- GaAlO3 (space group R3c): HSE theoretical energy gap 5.88 eV; vs lab value: GaAlO3 (alloy, R-3c): band gap = 6.45 eV (film, XPS energy-loss onset)
- tetragonal BaPdPtZn₂ (space group I4mm): LDA magnetic moment per atom 0.00 Bohr magnetons per atom
- tetragonal BaAcTe₂ (space group P4/mmm): r2SCAN+rVV10, from the optical spectrum Drude plasma frequency 3.87 eV
- Li3CdZn2Sb3 (space group Imm2): r²SCAN largest principal effective mass of holes 0.29 m_e, energy separation between the highest and second-highest valence bands at the VBM k-point 0.00 eV, smallest splitting between the lowest and next conduction bands near the conduction band minimum 0.42 eV, smallest energy separation to the next band among states near the valence band maximum 0.00 eV, average effective mass of the heavier carrier 0.27 m_e
- MgZnPI (space group Pna21): r²SCAN magnetic moment per atom 0.00 Bohr magnetons per atom
- Ag2HgI3Cl (space group P1): at 0 K, r2SCAN largest linear electro-optic coefficient at constant strain 16.15 pm/V, maximum clamped electro-optic figure of merit n³r 156.0 pm/V, max. n³r^S/ε (ε parallel to the field) 18.33 pm/V
- SrRhHgH (space group P-6m2): GGA-PBEsol enthalpy of formation -0.42 eV per atom
- rhombohedral Nb₂BAs (space group R3m): r²SCAN theoretical energy gap 0.00 eV
- trigonal GeO₂ (space group P-31m), gap: G0W0: the Bethe-Salpeter equation (on r2SCAN's bands, from G0W0's gap) theoretical first bright exciton energy (based on the G0W0 gap) 6.01 eV
- arsenolite (As₄O₆) (space group Fd-3m): r2SCAN+D4 enthalpy of formation -1.28 eV per atom; vs lab value: formation enthalpy = -657.1 kJ/mol for As2O3
- cubic CaRhAs (space group P2₁3): GGA-PBE magnetic moment per atom 0.00 Bohr magnetons per atom
- hexagonal Mg₃Zn (space group P6₃/mmc): r2SCAN, from the optical spectrum Drude plasma frequency 6.48 eV
- tetragonal KCu₄S₃ (space group P4/mmm): r²SCAN lowest of the three principal plasma energies 1.23 eV, solar absorptance αs (flat surface) 75 %, ratio of the second-largest to the largest principal plasma energy 1
- cubic LiAg₃Br₄ (space group P-43m): r2SCAN+rVV10 B0 30 GPa
- orthorhombic Y₂Zn₂Al (space group Immm): GGA-PBE crystal density 5.14 g/cm³, energy above the lowest-energy combination of other phases 40 meV/atom, energy of cohesion 3.20 eV per atom, D(EF) 0.92 per eV per atom
- NO3Cl (space group P21): vdW-DF3-opt2 crystal density 2.00 g/cm³